Formula; Space group; Case; Method; Remark; Result; experimental value
HfSi3O8; P2; ε_biax = +0.75% in the (001) plane; PBE; doubtful; hole effective mass (harmonic mean over directions) 2.084 m_0; -
TiSn2S6; -; 2D sheet, +0.75% in-plane biaxial strain; PET-OMat-S (machine-learned potential); -; "E_strained − E_unstrained 1.074 meV per atom; average in-plane stress (tensile positive) 0.595 N/m"; -
Cs2Rb6VO6; P63cm; -; r2SCAN; -; computed gap between occupied and unoccupied bands at the sampled k-points (may overestimate the band gap, reported as 0 below 0.1 eV) 0.00 eV; -
TaNbO5; Pmc21; under biaxial strain of +2.4% in the (010) plane, other dimensions fixed; HSE06@PBE; -; computed E_g (direct) 4.509 eV; -
Pd2Cu3; P4/mmm; [110], [001] shear strain component = +1.12%; LDA; doubtful; mean density of states in a window of roughly ±0.2 eV centred on E_F 0.401 states/eV per atom; -
Mn3Pt; P-4m2; -0.75% biaxial strain in the (001) plane; PBEsol; -; perpendicular strain ε_⊥ along the (001) normal 0.586 %; -
Hg2Zn3S4Se; R3m; -; PBEsol; -; mean atomic volume 22 A^3/atom; -
SrSnS2; P21/c; in the BaSnS2 lattice; PBEsol; -; maximum zone-centre phonon frequency ω_max of the modelled cell 262.8 cm⁻¹; -
In2TeSe; -; sheet; PBEsol; -; hole effective mass (harmonic mean over directions) 0.848 m_0; -
Sn; Fd-3m; at p = 8 GPa; TPSS; -; mean atomic volume 31 A^3/atom; Sn (Fd-3m) at ambient pressure: volume 34.19 Å³/atom (diffraction)
WMoN2; Pmma; uniaxial [010] strain of +1%; PBE; -; computed bandgap energy 0.0 eV; -
CaHgAs; P63/mmc; -; SevenNet-0 (machine-learned potential); -; E_form -0.6 eV atom⁻¹; -
Cd2SSe; P-4m2; -; HSE06; -; computed E_g (direct) 1.750 eV; -
KLaFeTaO6; F-43m; -; PBE; -; total magnetic moment per atom 0.1 μ_B/atom; -
In3AlN4; Pm; ε_biax = +0.75% in the (100) plane; PBEsol; -; CBM effective mass 0.07 m_0; -
Ba3HfTi2O9; P4mm; uniaxial [001] strain of -2%; r2SCAN+rVV10; -; computed E_g (direct) 2.307 eV; -